Calculated properties

At the WC level, SnCdZn4O6 (R3) shows an atomic volume of 13.1 A^3/atom. At the PBE level, Hg4Zn2Se3Te3 (Pm) (biaxial ε∥ = +1%, (100) plane) shows an atomic volume of 31.8 A^3/atom. At the r2SCAN level, Zn3Sb2 (trizinc diantimonide) (Pn-3m) shows an atomic volume of 24.8 A^3/atom. As measured, Sn (I41/amd) at ambient pressure has a volume of 27.05 Å³/atom (diffraction). According to PBEsol, Sn (tin) (Pm-3m) (under 8 GPa) has an atomic volume of 24.8 A^3/atom. At the LDA level, TiMoSTe3 (P3m1) (under uniaxial strain of -1.5% in the [0001] direction) shows an atomic volume of 23.1 A^3/atom. According to PBE, Sr2ZrNbO6 (P4/mmm) has an atomic volume of 14.0 A^3/atom. According to PBE, Ca2HfRuO6 (C2/m) has an atomic volume of 12.4 A^3/atom. In experiments on Fe (Im-3m), the volume is 11.73 Å³/atom (diffraction). According to PET-MAD-S 1.6 (machine-learned potential), hcp iron (P6_3/mmc) has an atomic volume of 9.8 A^3/atom. According to PBEsol, Nb4N (Pm-3m) has an atomic volume of 15.4 A^3/atom. According to PBE, ZnMnSeTe (R-3m) (remark: doubtful) has an atomic volume of 22.2 A^3/atom. When NiSi2 (Fm-3m) is measured, the volume is 13.17 Å³/atom (diffraction). At the r2SCAN level, NiSi2 (nickel disilicide) (Fm-3m) shows an atomic volume of 13.0 A^3/atom. When SnO2 (P42/mnm) is measured, the volume is 11.92 Å³/atom (diffraction). At the PET-MAD-S 1.6 (machine-learned potential) level, SnO2 (tin dioxide) (P6_222) shows an atomic volume of 22.5 A^3/atom. At the r2SCAN+D3(BJ) level, HfPtS4 (P2/m) (+1.5% biaxial strain in the (100) plane) shows an atomic volume of 20.8 A^3/atom. At the optB88-vdW level, HgPNI2 (Amm2) (under 2 GPa) shows an atomic volume of 28.8 A^3/atom. According to PBE, NaTlSb2Se4 (C2/m) (under uniaxial strain of +2% in the [001] direction) has an atomic volume of 28.6 A^3/atom. At the r2SCAN level, Si2GeSn (P3m1) (biaxial ε∥ = +2.4%, (11-20) plane) shows an atomic volume of 24.7 A^3/atom. As measured, HgMn (Pm-3m) has a volume of 18.21 Å³/atom (diffraction). At the r2SCAN level, CsCl-type HgMn (Pm-3m) shows an atomic volume of 18.4 A^3/atom. According to SevenNet-l3i5 (machine-learned potential), Sr2ZrHfO6 (Cm) (remark: doubtful) has an atomic volume of 14.5 A^3/atom. Experimentally, NbO2 (I41/a) at ambient pressure has a volume of 11.72 Å³/atom (diffraction). At the LAK level, NbO2 (niobium dioxide) (Fm-3m) (under 6 GPa) shows an atomic volume of 10.4 A^3/atom. At the PBE+D3(BJ) level, MgZnO2 (R-3m) (-0.5% biaxial strain in the (0001) plane) shows an atomic volume of 9.5 A^3/atom. According to PBE+D3(BJ), AlNbAs2Cl2 (P2/m) has an atomic volume of 20.1 A^3/atom. According to PBE, Ti3Co2NiSi3 (Amm2) (+2.25% biaxial strain in the (001) plane) has an atomic volume of 13.4 A^3/atom. According to vdW-DF-cx, HfTiN2 (C2/m) has an atomic volume of 10.6 A^3/atom. According to PBE, NbMo (P2/m) has an atomic volume of 17.0 A^3/atom. At the CHGNet 0.3.0 (machine-learned potential) level, GeSi3O8 (P2/m) (biaxial ε∥ = -2%, (010) plane) shows an atomic volume of 8.2 A^3/atom. According to PBE+D3(BJ), KAgGeS3 (P2_1) has an atomic volume of 24.3 A^3/atom. At the PBE level, Cd3Pb3Se2Te4 (P3m1) shows an atomic volume of 39.5 A^3/atom. At the PET-OMat-S (machine-learned potential) level, NaLaW2Se8 (I-4) shows an atomic volume of 28.8 A^3/atom. At the PBEsol level, gamma'-MoC (P63/mmc) shows an atomic volume of 10.2 A^3/atom. At the PBE level, Ta2NbMo2C5 (I4/mmm) (biaxial ε∥ = -1%, (001) plane) shows an atomic volume of 10.8 A^3/atom. In the lab, CsPbI2Br (P21/m) at ambient pressure shows a volume of 48.16 Å³/atom (295 K, diffraction). According to PET-MAD-S 1.6 (machine-learned potential), CsPbI2Br (P4/mmm) (under 2 GPa) has an atomic volume of 43.6 A^3/atom. At the PET-OMat-S+D3(BJ) (machine-learned potential) level, TaSbV2O10 (P4) (biaxial ε∥ = -1.6%, (001) plane) shows an atomic volume of 12.6 A^3/atom.